We ran DSH on KYO2 in P63/mmc (at 10 GPa) and found that its theoretical energy band gap is 7.5 eV.
We ran GGA-PBEsol on Bi2LaLi2Na in P-3m1, No. 164 and found that its average volume per atom is 25 A^3/atom.
We ran HSE06 on Ag3PS4 in I-42m (-2% biaxial strain in the (001) plane) and found that its average volume per atom is 22 A^3/atom. In experiments on unstrained Ag3PS4 (Pmn21), the volume is 21.32 Å³/atom (diffraction).
When CoI3 in C2/m (-1.6% uniaxial strain along [010]) is calculated with rev-vdW-DF2, the average volume per atom is 30 A^3/atom.
When Ge3SeTe2 in Pmmn, No. 59 ((100) plane strained biaxially by +2%) is calculated with r²SCAN, the average volume per atom is 27 A^3/atom.
When CCuMn2 in R-3m, No. 166 is calculated with PET-OMat-S (machine-learned potential), the E_form is 0.0 eV atom⁻¹.
When MnO4V in Cmmm, No. 65 is calculated with r²SCAN, the average volume per atom is 10 A^3/atom.
When ordered YTe0.5S0.5 in R3m, No. 160 is calculated with PET-MAD-S 1.6 (machine-learned potential), the softest optical mode frequency at q = 0 (negative if unstable) is 121.5 cm⁻¹.
When NiPbH6 in R-3m (-2.4% biaxial strain in the (10-10) plane) is calculated with HSE06, the average volume per atom is 9 A^3/atom.
We ran r²SCAN on CuInO6Sn2 in R3, No. 146 and found that its average volume per atom is 12 A^3/atom.
When BaGa4O7 in Pmn2_1, No. 31 ((001)-plane biaxial strain: +1%, cell clamped out of plane) is calculated with GGA-PBEsol, the theoretical energy band gap is 2.8 eV.
We ran GGA-PBEsol on Hf2La2O5Se2 in I4/mmm, No. 139 ((001) plane strained biaxially by -0.75%) and found that its electron band mass is 0.54 m_e.
We ran PET-OMat-S (machine-learned potential) on BInIr2 in Cmcm, No. 63 and found that its average volume per atom is 14 A^3/atom.
When B4Ta3Ti in Pmm2, No. 25 ([001] axis strained uniaxially by +1.2%) is calculated with PET-OMat-S (machine-learned potential), the average volume per atom is 11 A^3/atom.
When phosphorus(V) chloride in P2_1/c, No. 14 is calculated with r2SCAN+D3(BJ), the E_form is -0.8 eV atom⁻¹. In the lab, PCl5 (P4/n) shows a formation enthalpy of -106 kcal/mol, or -0.7661 eV/atom (relative to white phosphorus).
When lead(II) telluride in P6_3mc, No. 186 (in the HgTe lattice) is calculated with GGA-PBEsol (remark: doubtful: the gap is so narrow that the bands may be inverted), the hole effective mass (harmonic mean over directions) is 0.308 m_e. Measurements on unstrained PbTe (halite, Fm-3m) find a hole mass of 0.14 m_e (density-of-states).